DFT results

formula & symmetry & system & measured & method & remark & result \\
\hline
ordered GaP$_{0.5}$As$_{0.5}$ (100) & Pmn2$_1$, no. 31 & slab thickness = 7.9 Å & - & MS2 & - & E$_{vac}$ − E$_{CBM}$ 3.77 eV \\
low-temperature LaIr$_2$Si$_2$ (100) & - & slab thickness = 4.1 Å & - & DFT (r2SCAN) & doubtful: it includes the strain energy of another functional's geometry & surface formation energy 1.92 J/m^2 \\
Na$_3$LiAl$_4$O$_8$ & C2, no. 5 & - & - & hybrid DFT (HSE06) & - & calculated maximum bandgap in the neighbourhood of the Fermi energy 5.660 eV; calculated occupied-unoccupied gap 5.660 eV \\
CuZnS$_2$ (010) & Pmc2$_1$, no. 26 & slab thickness = 13.0 Å & - & PBE+D3 & - & average DOS within approximately ±0.2 eV of the Fermi level 0.713 states/eV per atom \\
D03 Fe$_3$Ga (110) & - & slab thickness = 4.0 Å & - & DFT-PBEsol & - & E$_{vac}$ − E$_F$ 4.66 eV \\
Y$_4$Ti$_3$SnO$_{14}$ & R$\bar{3}$m, no. 166 & - & - & DFT-PBEsol & - & atomic volume 11.8 Å^3/atom \\
ordered Cd$_{0.25}$Zn$_{0.75}$O & P3m1, no. 156 & substitutional Al on the Zn site (Al$_{\mathrm{Zn}}$) (site 1 of 6), Al doping level: 4.17% & Cd0.25Zn0.75O (alloy, P63mc): band gap 2.46 eV (film, near-band-edge luminescence) & r2SCAN+D3(BJ)-ATM & - & calculated maximum bandgap in the neighbourhood of the Fermi energy 0.229 eV; calculated occupied-unoccupied gap 0.000 eV \\
Ti$_3$CN$_2$ (001) & Immm, no. 71 & slab thickness = 4.5 Å & - & DFT-PBE & - & surface formation energy 2.76 J/m^2 \\
AlBP$_2$ & C2/m, no. 12 & substitutional Ge on the P site (Ge$_{\mathrm{P}}$) (next to 1 B), Ge doping level: 25% & - & DFT-PBEsol & doubtful & average DOS within approximately ±0.4 eV of the Fermi level 0.123 states/eV per atom \\
CsO$_3$Cl & R3m, no. 160 & - & - & PBE+D3 & - & highest zone-center phonon frequency of the computed cell 892.8 cm^-1 \\
AuSbTe$_2$ & R3m, no. 160 & - & - & PBE+D3(BJ) & doubtful: it includes the strain energy of another functional's geometry & formation energy from the elements -0.04 eV/atom \\
ordered CdS$_{0.8}$Se$_{0.2}$ (100) & Imm2, no. 44 & slab thickness = 6.2 Å & - & HSE06@PBE & - & calculated band gap 2.54 eV \\
ordered TiGe$_{0.5}$Si$_{1.5}$ & C2, no. 5 & substitutional Ga on the Ge site (Ga$_{\mathrm{Ge}}$), substituted fraction x = 1/6 & - & DFT (r2SCAN) & - & average DOS within approximately ±0.4 eV of the Fermi level 0.357 states/eV per atom \\
Nb$_3$Sb & P4$_2$/mmc, no. 131 & neutral interstitial C atom (C$_{\mathrm{i}}$), in-plane strain: -2.4% biaxial, plane: (001), cell size: 32 atoms, μ_Nb at the Nb-rich limit & - & DFT-PBEsol & doubtful: it includes the strain energy of another functional's geometry & formation enthalpy 2.89 eV \\
Cs$_3$OI & P6$_3$/mmc, no. 194 & - & - & DFT-PBE & - & cell length a 8.323 angstrom; unit-cell edge length c 7.340 angstrom; density 4.084 g cm⁻³; nearest-neighbor distance averaged over all atoms 3.120 angstrom; average bond length from I to its 12 closest atoms 4.336 angstrom \\
antiperovskite Sr$_3$PbO & - & - & - & optB86b-vdW & - & calculated occupied-unoccupied gap 0.000 eV \\
Bi$_2$O$_2$Te (101) & I4/mmm, no. 139 & slab thickness = 11.4 Å & - & DFT (r2SCAN) & - & E$_{vac}$ − E$_{CBM}$ 3.27 eV \\
Y$_3$Si$_2$I & P$\bar{3}$m1, no. 164 & neutral Si interstitial (Si$_{\mathrm{i}}$), 24 atoms/cell & - & DFT-PBEsol & - & average DOS within approximately ±0.4 eV of the Fermi level 0.351 states/eV per atom \\
Na$_2$H & P$\bar{3}$m1, no. 164 & neutral vacancy on the Na sublattice (V$_{\mathrm{Na}}$), 27-atom supercell, H-rich conditions & - & optB88-vdW & doubtful: it includes the strain energy of another functional's geometry & formation enthalpy 0.01 eV \\
1T-SnSe$_2$ & P$\bar{3}$m1, no. 164 & - & volume 25.74 Å³/atom (diffraction) & PET-OMAD-S+D3(BJ) (machine-learned potential) & - & atomic volume 23.3 Å^3/atom \\
3R-NbSe$_2$ & - & ultrathin sheet, 4L & NbSe2 (P63/mmc): work function 5.9 eV & PBE+D3(BJ) & - & E$_{vac}$ − E$_F$ 5.55 eV \\
LiSi$_2$N$_3$ (110) & Cmc2$_1$, no. 36 & slab thickness = 4.6 Å & - & DFT-PBE & - & E$_{vac}$ − E$_{CBM}$ 1.99 eV \\
PtPdSi$_2$ (100) & Pmn2$_1$, no. 31 & slab thickness = 5.3 Å & - & PET-MAD-S 1.6 (machine-learned potential) & - & surface formation energy 1.51 J/m^2 \\
hexagonal Ni$_3$Sn (0001) & - & slab thickness = 6.3 Å & - & RPBE & - & E$_{vac}$ − E$_F$ 4.53 eV \\